Calculated properties

| Crystal | Space group | System | Method | Remark | Highest zone-center phonon frequency [cm-1] | observed |
|---|---|---|---|---|---|---|
| Ga3Al2N2Sb3 | I-4m2 | - | DFT-PBEsol | without LO-TO splitting | 473 | - |
| AgPd2Sn | P4mm | - | DFT-PBEsol | without LO-TO splitting | 182 | - |
| CsMgH2F | P4/mmm | - | r²SCAN+D3(BJ)-ATM | without LO-TO splitting | 901 | - |
| Ca3Al2O6 | I4/mmm | at 6 GPa | DFT (r2SCAN) | without LO-TO splitting | 802 | - |
| Ca6ZrSe8 | Fm-3m | -2.4% biaxial strain in the (111) plane | DFT (r2SCAN) | without LO-TO splitting | 272 | - |
| NOBrF4 | I4cm | at 3 GPa | rVV10 | without LO-TO splitting | 2161 | - |
| Cu2GaBTe4 | I-4 | +0.5% uniaxial strain along [100] | DFT (r2SCAN) | without LO-TO splitting | 481 | - |
| MgCo2In | Fm-3m | - | SevenNet-l3i5 (machine-learned potential) | without LO-TO splitting | 233 | - |
| quaternary Heusler MnCoNiSn | - | +1% biaxial strain in the (001) plane | hybrid DFT (HSE06) | without LO-TO splitting | 227 | - |
| ordered Ga0.2Al0.8P0.2As0.8 | Imm2 | - | DFT (LDA) | without LO-TO splitting | 432 | - |
| CdHg4SSe4 | Imm2 | - | Stillinger-Weber (force field) | without LO-TO splitting | 336 | - |
| Ni2Co3Pd | P-6m2 | - | DFT-PBEsol | without LO-TO splitting | 303 | - |
| MnAu2 | Immm | on the lattice of MnPt2 | hybrid DFT (HSE06) | without LO-TO splitting | 228 | - |
| B4P3Sb | Amm2 | - | DFT-PBEsol | without LO-TO splitting | 787 | - |
| Pb2Cd2S3Te | Cm | - | DFT-PBEsol | doubtful: this method may have relaxed the cell to another structure than the given one; without LO-TO splitting | 228 | - |
| LuCoIn5 | P4/mmm | - | MACE-MPA-0 (machine-learned potential) | without LO-TO splitting | 171 | - |
| LuZrF6 | Fm-3m | - | DFT (r2SCAN) | without LO-TO splitting | 564 | - |
| Mo3Rh | P6_3/mmc | - | DFT-PBEsol | without LO-TO splitting | 230 | - |
| K2TlPO4 | I-42m | - | hybrid DFT (HSE06) | without LO-TO splitting | 992 | - |
| HfAu2 | I4/mmm | - | MACE-MPA-0 (machine-learned potential) | without LO-TO splitting | 149 | - |
| ZrWSeTe3 | P3m1 | - | r²SCAN+rVV10 | without LO-TO splitting | 264 | - |
| CsLi2BiBr6 | R-3 | +0.5% biaxial strain in the (10-10) plane | DFT (r2SCAN) | without LO-TO splitting | 245 | - |
| Rb3BAs2 | C2/c | at 1.5 GPa | DFT-PBEsol | without LO-TO splitting | 997 | - |
| SrO2 | Cmcm | +1.5% uniaxial strain along [001] | r²SCAN+D3(BJ) | without LO-TO splitting | 892 | unstrained SrO2 (I4/mmm): highest zone-centre phonon 865 cm⁻¹ (powder, Raman) |
| VMnCd | I4mm | - | DFT (r2SCAN) | without LO-TO splitting | 304 | - |
| AsNO | Cc | - | DFT-PBEsol | without LO-TO splitting | 957 | - |
| La4S2TeSeH4 | C2/m | - | DFT (r2SCAN) | without LO-TO splitting | 1061 | - |
| Pd3Si2 | R-3m | -1.2% biaxial strain in the (0001) plane | DFT-PBEsol | without LO-TO splitting | 392 | - |
| Ge3C | R-3m | +1.6% biaxial strain in the (0001) plane | MACE-MPA-0 (machine-learned potential) | without LO-TO splitting | 498 | - |
| CaLaIn4 | Imm2 | -3% uniaxial strain along [100], other dimensions held | DFT-PBEsol | without LO-TO splitting | 170 | - |
| Na2CsNbO4 | I-42m | - | GAM | without LO-TO splitting | 768 | - |
| AsSI | P21/m | on the lattice of AsSBr | HSE06+D3 | without LO-TO splitting | 360 | - |